How well do first-principles methods describe C6H6O8N4 (P-1)?

Volume. Calculations give 8.6 Å³/atom with r2SCAN+rVV10. In the lab it is 9.03 Å³/atom (200 K, diffraction).